Calculated properties

RePt<sub>4</sub> [I4/m]
functional: r²SCAN
magnetic moment per atom: 0.00 μB per atom

SnOF<sub>2</sub> [C2/c]
functional: r2SCAN+rVV10 with independent particles and HSE06's gap, where absorption reaches 1 per μm
remark: by direct transitions alone, 0.39 eV above the indirect gap
threshold energy hν for an absorption coefficient of 1 per micron: 4.04 eV

Mo<sub>3</sub>B [Cmcm]
functional: PBEsol
ρ: 9.70 g/cm^3
DOS at E<sub>F</sub>: 0.51 per eV per atom

HgHfF<sub>6</sub> [I4/m]
functional: r²SCAN
ρ: 5.39 g/cm^3
decomposition energy (negative if stable): 50 meV/atom
energy of cohesion: 4.61 eV atom⁻¹

Li2UF6 [P31m, trigonal]
functional: r2SCAN+U
magnetic moment per atom: 0.00 μB per atom

ThAu<sub>2</sub>Ge<sub>2</sub> [I4/mmm]
functional: r²SCAN
solar absorptance α<sub>s</sub> (flat surface): 42 %
plasmonic quality factor −ε<sub>1</sub>/ε<sub>2</sub> at 633 nm: 0.00
optical reflectivity at a wavelength of 633 nm: 56 %
daylight transmittance at a film thickness of 10 nm: 19 %
reflectance contrast between polarisations at 633 nm: 8 points
E<sub>p</sub>,mid/E<sub>p</sub>,max of the three principal plasma energies: 1

Sr<sub>3</sub>PbSe [Pm-3m]
functional: r2SCAN+rVV10
cell volume per atom: 38.9 A^3/atom

RbLiMg<sub>2</sub>Te<sub>3</sub> [P3m1]
functional: r2SCAN+rVV10
E<sub>f</sub>: -1.12 eV atom⁻¹

ScTaTcCo [F-43m]
functional: r²SCAN
maximum local magnetic moment: 1.17 μ_B
magnetization: 0.00 T
magnitude of the spin polarisation P at the Fermi energy: 0.0 %
ferromagnetic stabilization energy relative to the lowest competing magnetic order: -52 meV per magnetic atom

LiZnN (lithium zinc nitride) [P6<sub>3</sub>mc]
functional: rev-vdW-DF2
computed min. direct gap: 0.41 eV
measured: LiZnN (F-43m): band gap 1.98 eV (photoacoustic spectroscopy)

Sc2Cu [I4/mmm]
functional: r2SCAN+rVV10
E<sub>f</sub>: -0.14 eV atom⁻¹

Tl<sub>2</sub>Pd<sub>3</sub>Se<sub>4</sub> [Fmmm]
functional: derived from perturbation theory for the dielectric response (r2SCAN)
refractive index for light polarised along the slowest principal axis: 4.10
mean Born dynamical charge on Pd: 0.43 e

RbAuTe [Pmma]
functional: r2SCAN+rVV10
electron effective mass in the lightest direction: 0.20 m0
heaviest principal electron mass: 0.87 m0
DOS effective mass of electrons m<sub>de</sub>: 0.58 m0
energy of the next band above the CBM at the same k-point, relative to the CBM: 1.07 eV
minimum CB to CB+1 separation ΔE<sub>min</sub> around the CBM: 0.99 eV
hole effective mass in the lightest direction: 0.54 m0

Cs<sub>3</sub>AlF<sub>6</sub> (cesium hexafluoroaluminate) [Fm-3m]
functional: HSE06
computed VBM–CBM gap: 8.43 eV

Rb2Pd3S4 [Fmmm], temperature: 600, bands: hse06, doping: 21
functional: Boltzmann transport at a constant relaxation time (r2SCAN's bands fitted to HSE06's, with spin-orbit coupling)
thermopower at 600 K for hole doping of 10²¹ cm⁻³ within the constant scattering time approximation: 147 uV/K
conductivity mass for p-type doping of 10²¹ cm⁻³ at 600 K: 3.84 m0
complexity factor N<sub>v</sub>*K* for p-type doping of 10²¹ carriers/cm³ at 600 K: 0.7
power factor S²σ at optimal hole doping at 600 K for a relaxation time of 10 fs: 16.9 μW/(cm K²)
best-axis power factor S²σ at optimal hole doping at 600 K for a relaxation time of 10 fs: 25.5 μW/(cm K²)
peak σS² along the most favourable axis relative to σS² along the least favourable axis at equal p-type doping (600 K): 5.4

LiPd<sub>2</sub>In [I4/mmm]
functional: r²SCAN
phonon-limited resistivity at room temperature along the most conductive direction (r2SCAN): 2.98 uOhm cm
ratio of the largest to the smallest principal resistivity calculated with r2SCAN: 2.1
ρ<sub>ph</sub>(77 K) from Ziman's formula with r2SCAN: 0.82 uOhm cm
phonon-limited temperature coefficient of resistivity α (r2SCAN, 300 K): 0.361 % per K
Drude relaxation time at room temperature (r2SCAN): 23.0 fs
Drude plasma frequency calculated with r2SCAN: 6.82 eV